Calculated properties

L12 Mn3Ge, +2% biaxial strain in the (001) plane by optB86b-vdW -> mean atomic volume 12.0 A^3/atom
InAl3GaPAs4 (Cm) by PET-OMAD-S (machine-learned potential) -> mean atomic volume 23.3 A^3/atom
SiGe3 (Imm2) by HSE -> mean atomic volume 22.1 A^3/atom
CdInPS (R3m) by r2SCAN+D3(BJ)-ATM -> mean atomic volume 25.3 A^3/atom
Cu2HgSnS4 (I-42m), -1.5% biaxial strain in the (001) plane by GGA-PBEsol -> mean atomic volume 20.6 A^3/atom
BaAg2MoS4 (I222) by HSE (remark: not the ground state) -> mean atomic volume 24.8 A^3/atom
SrCu2Te2 (Fmmm) by HSE -> mean atomic volume 24.7 A^3/atom
CuInS2 (R3m) by DFT-LDA -> mean atomic volume 20.1 A^3/atom; vs expt.: CuInS2 (I-42d): volume = 21.04 Å³/atom (diffraction)
ordered GaP0.5Sb0.5 (R3m), +2.4% biaxial strain in the (0001) plane by HSE -> mean atomic volume 25.4 A^3/atom
AlBAs2 (R3m), at 20 GPa by CHGNet 0.3.0 (machine-learned potential) (remark: doubtful: it relaxed to a cell whose proportions differ from the given one's by over 8%) -> mean atomic volume 15.4 A^3/atom
cubic barium stannate by DFT-LDA -> mean atomic volume 13.6 A^3/atom; vs expt.: volume = 13.87 Å³/atom (diffraction)
barium zinc oxysulfide (BaZnOS) (P63mc) by HSE -> mean atomic volume 21.6 A^3/atom; vs expt.: BaZnOS (Cmcm): volume = 19.47 Å³/atom (240 K, diffraction)
K3AgZn2Se4 (Cm) by r²SCAN -> mean atomic volume 27.4 A^3/atom
UNI (P4/nmm) by LDA+U -> mean atomic volume 23.6 A^3/atom; vs expt.: volume = 24.43 Å³/atom (diffraction)
NbPd6Zn (P4/mmm) by GGA-PBEsol -> mean atomic volume 14.6 A^3/atom
Sn3MoS6Se2 (P3m1) by rVV10 -> mean atomic volume 23.3 A^3/atom
ordered Sn0.25Si0.75 (P-4m2), at 1 GPa by GFN1-xTB (tight binding) -> mean atomic volume 23.8 A^3/atom
Sr2Ga2O5 (C2/m) by GGA-PBEsol -> mean atomic volume 13.4 A^3/atom
Pb3ZnS4 (Amm2) by GGA-PBEsol -> mean atomic volume 23.2 A^3/atom
ZnAl2SnO6 (P-3m1) by rVV10 -> mean atomic volume 11.6 A^3/atom
WFe2Ni (P4/mmm) by PET-OMat-S (machine-learned potential) -> mean atomic volume 11.7 A^3/atom
Zr4Ta4Ag3Au (I4mm) by PET-OMAD-S (machine-learned potential) -> mean atomic volume 18.6 A^3/atom
MnHfF6 (R-3) by GGA-PBEsol -> mean atomic volume 17.1 A^3/atom
Y2SiC2N6 (C2/m) by r²SCAN -> mean atomic volume 13.3 A^3/atom
BiAsSe (C2/m), at 2 GPa by DFT-LDA -> mean atomic volume 25.4 A^3/atom
ZnAgIn (P4/nmm) by PET-OMat-S (machine-learned potential) -> mean atomic volume 19.7 A^3/atom
Cs2TiSe3 (Cmcm), -1% biaxial strain in the (010) plane by SG4 -> mean atomic volume 33.5 A^3/atom
Ti3Mo2Zn (Cmmm) by r²SCAN -> mean atomic volume 15.6 A^3/atom
Ga6Se5S (P3m1), +2.4% uniaxial strain along [1-100] by PET-OMAD-S+D3(BJ) (machine-learned potential) -> mean atomic volume 22.7 A^3/atom
Ti4CuZn (P4/mmm) by HSE03 -> mean atomic volume 15.8 A^3/atom
Ca2LaTaO6 (R-3), at 5 GPa by WC -> mean atomic volume 13.8 A^3/atom
Cd4Zn3S6Se (R3m) by DFT-LDA -> mean atomic volume 22.3 A^3/atom